{"formula": "TaCu2KSe4", "sg": "Ama2", "case": "-1% biaxial strain in the (010) plane", "lab value": "TaCu2KSe4 (Ama2): a = 7.662, b = 18.829, c = 5.66 Å (diffraction, on the paper's own axes)", "xc": "r2SCAN", "lattice parameter a [Å]": 7.669, "cell length b [Å]": 19.27, "c-axis lattice parameter [Å]": 5.621, "ρ [g/cm3]": 5.300, "⟨d_NN⟩ [Å]": 2.551, "minimum first-shell distance around K [Å]": 3.456}
{"formula": "ordered Ta0.5Nb0.5O2", "sg": "Cmmm", "xc": "PBEsol", "lattice parameter a [Å]": 6.973, "cell length b [Å]": 6.977, "c-axis lattice parameter [Å]": 2.875, "ρ [g/cm3]": 8.024, "⟨d_NN⟩ [Å]": 2.011}
{"formula": "InBiSb2Te6", "case": "two-dimensional structure", "xc": "PBEsol", "lattice parameter a [Å]": 4.271, "cell length b [Å]": 7.364, "⟨d_NN⟩ [Å]": 2.983, "separation of the outermost nuclei along the surface normal [Å]": 7.346}
{"formula": "WMoTe4", "sg": "P-3m1", "case": "-1.6% biaxial strain in the (0001) plane", "xc": "rev-vdW-DF2", "lattice parameter a [Å]": 3.478, "c-axis lattice parameter [Å]": 28.41, "ρ [g/cm3]": 8.817, "⟨d_NN⟩ [Å]": 2.725, "minimum first-shell distance around W [Å]": 2.728, "distance from tungsten to the furthest atom in its first coordination sphere [Å]": 2.728}
{"formula": "SbYS3", "sg": "R3c", "case": "at 0.5 GPa", "xc": "PBEsol", "lattice parameter a [Å]": 6.907, "c-axis lattice parameter [Å]": 18.02, "ρ [g/cm3]": 4.105, "⟨d_NN⟩ [Å]": 2.662, "average distance from the Y site to its 6 nearest neighbors [Å]": 2.717}
{"formula": "AlB2-type chromium diboride", "case": "at 8 GPa", "lab value": "CrB2 (P6/mmm) at ambient pressure: density 5.2 g/cm³; CrB2 (hexagonal, P6/mmm) at ambient pressure: a = 2.97, c = 3.07 Å", "xc": "PBE", "lattice parameter a [Å]": 2.933, "c-axis lattice parameter [Å]": 2.989, "ρ [g/cm3]": 5.490, "⟨d_NN⟩ [Å]": 1.882, "minimum first-shell distance around Cr [Å]": 2.259, "distance from chromium to the furthest atom in its first coordination sphere [Å]": 2.259}
{"formula": "WTiO5", "sg": "Pmn21", "case": "+2% uniaxial strain along [010]", "xc": "PBE", "lattice parameter a [Å]": 3.796, "cell length b [Å]": 4.018, "c-axis lattice parameter [Å]": 12.59, "ρ [g/cm3]": 5.390, "⟨d_NN⟩ [Å]": 1.800, "minimum first-shell distance around O [Å]": 1.677}
{"formula": "ordered NbAs0.125P0.875", "sg": "C2", "case": "+1% uniaxial strain along [100]", "xc": "PBE", "lattice parameter a [Å]": 4.805, "cell length b [Å]": 11.41, "c-axis lattice parameter [Å]": 9.508, "ρ [g/cm3]": 6.594, "⟨d_NN⟩ [Å]": 2.539, "minimum first-shell distance around As [Å]": 2.591}
{"formula": "NbTiCN", "sg": "R3m", "xc": "PBEsol", "lattice parameter a [Å]": 3.059, "c-axis lattice parameter [Å]": 15.11, "ρ [g/cm3]": 6.787, "⟨d_NN⟩ [Å]": 2.145}
{"formula": "WSeTe", "case": "two-dimensional structure", "xc": "PBEsol", "lattice parameter a [Å]": 3.383, "⟨d_NN⟩ [Å]": 2.594, "separation of the outermost nuclei along the surface normal [Å]": 3.492, "minimum first-shell distance around W [Å]": 2.538, "distance from tungsten to the furthest atom in its first coordination sphere [Å]": 2.704}
{"formula": "Ni2PdRuGe4", "sg": "Pm", "case": "-0.75% biaxial strain in the (001) plane", "xc": "PBEsol", "lattice parameter a [Å]": 5.635, "cell length b [Å]": 3.197, "c-axis lattice parameter [Å]": 6.261, "ρ [g/cm3]": 9.059, "⟨d_NN⟩ [Å]": 2.396, "minimum first-shell distance around Ni [Å]": 2.397}
{"formula": "V2CdAg2O7", "sg": "P-421m", "xc": "PBE+U", "lattice parameter a [Å]": 8.803, "c-axis lattice parameter [Å]": 5.267}
{"formula": "Li2TaNbO6", "sg": "R-3", "xc": "PBEsol", "lattice parameter a [Å]": 5.162, "c-axis lattice parameter [Å]": 13.72, "ρ [g/cm3]": 6.037, "⟨d_NN⟩ [Å]": 1.982, "minimum first-shell distance around Li [Å]": 1.986, "distance from lithium to the furthest atom in its first coordination sphere [Å]": 1.986}
{"formula": "V2Hf3Se10", "sg": "P-3m1", "xc": "PBE+D3(BJ)", "lattice parameter a [Å]": 3.595, "c-axis lattice parameter [Å]": 29.55, "ρ [g/cm3]": 7.164, "⟨d_NN⟩ [Å]": 2.599, "minimum first-shell distance around V [Å]": 2.531, "distance from vanadium to the furthest atom in its first coordination sphere [Å]": 2.532}
{"formula": "anti-K2NiF4-type Ba4Sb2O", "lab value": "a = 5.116, c = 17.946 Å (diffraction)", "xc": "PBEsol", "lattice parameter a [Å]": 5.252, "c-axis lattice parameter [Å]": 18.10, "ρ [g/cm3]": 5.381, "⟨d_NN⟩ [Å]": 3.000}
{"formula": "NbVO4", "sg": "P21", "xc": "r2SCAN", "lattice parameter a [Å]": 5.577, "cell length b [Å]": 4.692, "c-axis lattice parameter [Å]": 5.579, "ρ [g/cm3]": 5.208, "conventional unit-cell parameter β [°]": 114.8}